Simulation summary

formula; space group; case; functional; remark; highest phonon wavenumber at q = 0 (without LO–TO splitting) [cm-1]; experimental value
Cu-Au-Ag compound Cu2Au2Ag; C2/c; under biaxial strain of -0.75% in the (001) plane; PBEsol; without LO-TO splitting; 212; -
ordered ZnSnAs1.5Sb0.5; C2; -2.4% biaxial strain in (001), no Poisson relaxation; r2SCAN; without LO-TO splitting; 250; -
AlPSiS; P3m1; -; optB88-vdW; without LO-TO splitting; 516; -
SnSi2Ge3; Cm; under biaxial strain of -1% in the (001) plane; PBEsol; without LO-TO splitting; 466; -
ordered Mg1.5Zn0.5SiO4; P-3m1; -; rigid-ion Morse (force field); without LO-TO splitting; 886; -
Mo-Ni-Cu compound MoNiCu2; P4mm; -; r2SCAN; without LO-TO splitting; 273; -
KAlSbH; R3m; +2% biaxial strain in the (0001) plane; r2SCAN; without LO-TO splitting; 1611; -
W6RhNi; Pm-3; -; PBEsol; without LO-TO splitting; 270; -
ordered AuSn0.5Ge0.5Te2; Fmm2; using the Ag2SnGeTe4 cell parameters; PET-OMat-S (machine-learned potential); without LO-TO splitting; 191; -
cadmium beryllium zinc selenide (CdBe2Zn2Se5); R3m; -; SevenNet-l3i5 (machine-learned potential); without LO-TO splitting; 525; -
ordered Ca2CuSb0.5As0.5Bi; Cm; -; PET-MAD-S 1.6 (machine-learned potential); without LO-TO splitting; 246; -
ordered Cs0.25Rb0.25K0.5I; P2/m; -; HSE06; without LO-TO splitting; 106; -
chloromagnesite (MgCl2); -; -; LDA; without LO-TO splitting; 359; -
rock-salt CaO; Fm-3m; +3% strain applied along the [110] axis; r2SCAN; without LO-TO splitting; 310; unstrained CaO (Fm-3m): highest zone-centre phonon 295 cm⁻¹ (infrared dielectric response)
La3As2Sb; P-3m1; -; optB88-vdW; without LO-TO splitting; 176; -
Ta-W-V compound Ta3W2V; P4/mmm; -; PBEsol; without LO-TO splitting; 241; -
cadmium titanium tungsten oxide (CdTiWO6); P312; -; PBEsol; without LO-TO splitting; 784; -
Hf-Ru-Co-Ga compound HfRuCoGa; F-43m; -; HSE06; without LO-TO splitting; 242; -
Ca-Ag-Au-Al compound Ca6AgAuAl4; I4/mmm; using the Ca6AgAuIn4 cell parameters; PET-OMat-S (machine-learned potential); "doubtful: it relaxed to a cell whose proportions differ from the given one's by over 8%; without LO-TO splitting"; 198; -
V-Zn-Al-Ga compound V3Zn6Al2Ga; C2/m; -; r2SCAN; without LO-TO splitting; 355; -
gold copper tin antimonide (Au2Cu2SnSb); I4mm; under biaxial strain of +2% in the (001) plane; MACE-MPA-0 (machine-learned potential); without LO-TO splitting; 155; -
strontium gold phosphide (SrAuP); P-6m2; -; PET-OMAD-S (machine-learned potential); without LO-TO splitting; 240; -
C2INO; P-1; -; LDA; without LO-TO splitting; 2249; -
Hf-Zr-Pd-Zn compound HfZrPdZn; P4mm; -; PET-OMat-S (machine-learned potential); without LO-TO splitting; 170; -
Zr3S4Se2; C2/m; -; rVV10; without LO-TO splitting; 304; -
cadmium manganese oxide (Cd2MnO3); P6_3mc; -; r2SCAN; "not the ground state; without LO-TO splitting"; 490; -
Zn-Cu compound Zn3Cu; I4/mmm; using the Au3Cu cell parameters; PET-MAD-S 1.6 (machine-learned potential); without LO-TO splitting; 112; -
AgCuCdSnSeS3; P1; -; PET-MAD-S 1.6 (machine-learned potential); without LO-TO splitting; 305; -
GaGe2Sb; I-42d; -; HSE06; without LO-TO splitting; 280; -
Zr-Ti-Pd compound ZrTiPd; P4/nmm; under biaxial strain of -1.6% in the (001) plane; PBEsol; without LO-TO splitting; 297; -
Ca-La-Pt compound CaLaPt4; Immm; -; PET-OMat-S (machine-learned potential); without LO-TO splitting; 191; -
AlPO4; P21; -; PBEsol; without LO-TO splitting; 1242; -